- Co3Ti2Si4 (P-3m1): GGA-PBEsol formation energy -0.48 eV per atom
- TiPb2TaO6 (Pmm2), cell parameters taken from AlPb2TaO6: r²SCAN density of states within about 0.2 eV of the Fermi level 0.280 states/eV per atom
- monoclinic zirconium dioxide (P21/c), (100)-plane biaxial strain: +0.8%: GGA-PBE volume 12.2 Å³ per atom [measured: unstrained ZrO2 (P21/c): volume 11.73 Å³/atom (298 K, diffraction)]
- As2O3 (arsenic(III) oxide) (P-3m1): PW91 calculated band gap 0.70 eV [measured: As2O3 (monoclinic, P21/c): band gap 4.0 eV]
- Al (aluminum) (Fm-3m): r²SCAN bulk modulus 95 GPa [measured: bulk modulus 70 GPa]
- ordered KBr0.75Cl0.25 (Im-3m): DFT-LDA hole mass (harmonic mean over directions) 0.991 m_e
- L10 iron platinum, (001)-plane biaxial strain: +1.5%: PET-OMat-S (machine-learned potential) volume 13.1 Å³ per atom [measured: unstrained FePt (P4/mmm): volume 13.80 Å³/atom (diffraction)]
- NbW2Mo (Pmmm): r²SCAN formation energy -0.08 eV per atom
- beta-beryllia, (001) biaxial strain, ε∥ = +2%, ε⊥ = 0: Tersoff (force field) energy relative to the unstrained cell 9.688 meV/atom, mean in-plane stress, positive in tension 8.943 GPa
- NaSbS2 (R-3m): mBJ mean electron effective mass 0.34 electron masses
- CoZnSiO4 (Imma), (100) biaxial strain, ε∥ = +2%, ε⊥ = 0: GGA-PBEsol net magnetic moment 0.00 μB per atom
- SiGe (Cm), -3% biaxial strain in the (010) plane: PET-MAD-S 1.6 (machine-learned potential) volume 20.5 Å³ per atom
- VReS3Te (P3m1), cell parameters taken from MoReS3Te: vdW-DF-cx net magnetic moment 0.11 μB per atom
- KLaZr2O6 (I-42m), (001)-plane biaxial strain: +2.4%: SevenNet-l3i5 (machine-learned potential) energy relative to the unstrained cell 12.82 meV/atom, mean in-plane stress, positive in tension 5.812 GPa
- Cs4PbSnSe6 (Cm), (001)-plane biaxial strain: +1%: rev-vdW-DF2 calculated smallest direct gap 1.003 eV
- Au3CuSn4 (P2/m), +3% uniaxial deformation along [001]: r²SCAN volume 22.0 Å³ per atom